DFT results

Experiment gives Cs2HfI6 (Fm-3m) a volume of 43.46 Å³/atom (diffraction). When vacancy-ordered double perovskite Cs2HfI6 is calculated with PBE, the V/N is 48 Å³ per atom.